Calculated properties

- ordered Sn₀.₃₇₅Ge₀.₂₅Si₀.₃₇₅ (P3m1): mBEEF density of electronic states g(E) within roughly 0.2 eV on either side of the Fermi level 0.143 states/eV per atom
- Ni₅Au₃ (Cmmm): HSE06 (remark: doubtful: the cell isn't fully relaxed) V/N 14.2 Å³/atom
- Cu₂CoI₄ (Fmm2), (001) plane strained biaxially by +2.25%: r2SCAN highest spin moment of any atom 2.400 μ_B, strain energy 2.598 meV/atom, half-trace of the in-plane stress tensor (compression negative) 0.613 GPa
- TaNb₂Co₂Al₇ (Cm), uniaxial strain ε = +0.75% along [010]: PET-OMat-S (machine-learned potential) strain energy 0.638 meV/atom, uniaxial stress σ (positive in tension) 1.800 GPa
- SnGe3Pb6 (I-4m2): PBEsol enthalpy of formation 0.28 eV atom⁻¹
- Ga₂O₃ (Pnma), in the unit cell of Sc₂O₃: DD-RSH-CAM computed band-gap energy 3.59 eV [experiment: Ga2O3 (C2/m): optical gap 4.92 eV (the energy of the lowest exciton, at an unstated temperature, by spectroscopic ellipsometry, on a single crystal)]
- SiO2 (P6222), +2.4% uniaxial strain along [0001]: MACE-MPA-0 (machine-learned potential) V/N 14.0 Å³/atom [experiment: unstrained SiO2 (P6222): volume 13.23 Å³/atom (diffraction)]
- Sc₂Y₂GaSb₅ (R3̄m): PET-OMAD-S (machine-learned potential) enthalpy of formation -0.78 eV atom⁻¹
- Zr₄NiGaN₂ (P6̄m2): rSCAN density of electronic states g(E) within roughly 0.2 eV on either side of the Fermi level 0.687 states/eV per atom
- LaLi₂BiS₄ (P2/m): r2SCAN V/N 22.2 Å³/atom
- YbI₂ (Pnnm), +3.6% [001]/[100] shear strain: r2SCANh (remark: 4f levels left out) computed direct gap E_g,dir 4.707 eV, median of the energy distribution of optical transitions 8.020 eV
- Cs₂GeCl₃Br (I4mm): B3LYP computed direct gap E_g,dir 2.860 eV
- Pb2CdBeTe4 (P3m1): PBEsol V/N 35.1 Å³/atom
- Cu₈SF₆ (R3̄): HSE12s computed band-gap energy 1.27 eV
- PbMn₂Cl₆ (P3̄1m): r2SCAN highest spin moment of any atom 4.527 μ_B
- PtIrGeSi (Pm): rev-vdW-DF2 density of electronic states g(E) within roughly 0.2 eV on either side of the Fermi level 0.156 states/eV per atom